DFT results

K2AcBiS4 in P2/m
functional: B3LYP
calculated Eg: 3.1 eV

Al₂SnSe in I4̄2d, at 4 GPa
functional: DD-RSH-CAM
calculated Eg: 1.4 eV

CoPtCu₅ in Cm
functional: DFT (r2SCAN)
calculated Eg: 0.0 eV

Sr₄Pd₂Au in R3m, ordered R3m structure with 75% unlike-atom pairs
functional: DFT (r2SCAN)
calculated Eg: 0.0 eV

PtTi in Pnma
functional: hybrid DFT (HSE06)
calculated Eg: 0.0 eV

Fe₂NiB in Pnma, +1.5% shear, axes [001] and [100]
functional: DFT-PBEsol
calculated Eg: 0.0 eV

TeO3 in R-3c, +2.25% shear strain between [1-100] and [11-20]
functional: hybrid DFT (HSE06)
calculated Eg: 3.0 eV
observed: unstrained TeO3 (R-3c): optical gap = 3.1 eV (at an unstated temperature, by diffuse reflectance)

Hf₃TiN₂ in Amm2, ε_biax = -0.5% in the (001) plane
functional: hybrid DFT (HSE06)
calculated Eg: 0.0 eV

SrAg₄Sb₄ in I4/m
functional: HSEsol
calculated Eg: 0.0 eV

SiGe₃N₄O₂ in P1, ε_biax = +3% in the (001) plane
functional: hybrid DFT (HSE06)
calculated Eg: 4.6 eV

Ga₃PAs₂ in I4̄m2, constrained to the In₃PAs₂ lattice
functional: DFT (LDA)
calculated Eg: 0.0 eV

WTi2IrO8 in Cmm2, at 10 GPa
functional: DFT (r2SCAN)
calculated Eg: 0.0 eV

Cl in Cmce, ε_[100] = +2.25%, uniaxial
functional: QSGW
remark: doubtful: the step to a band edge, which was taken from another method's bands, may not hold here
calculated Eg: 7.5 eV

TaGe in P6₃/mmc
functional: hybrid DFT (HSE06)
calculated Eg: 0.0 eV

Cd₃CaO₄ in Cmmm
functional: DFT-PBEsol
calculated Eg: 0.2 eV

Cs2CuAuI6 in I4/mmm
functional: CAM-B3LYP
calculated Eg: 3.9 eV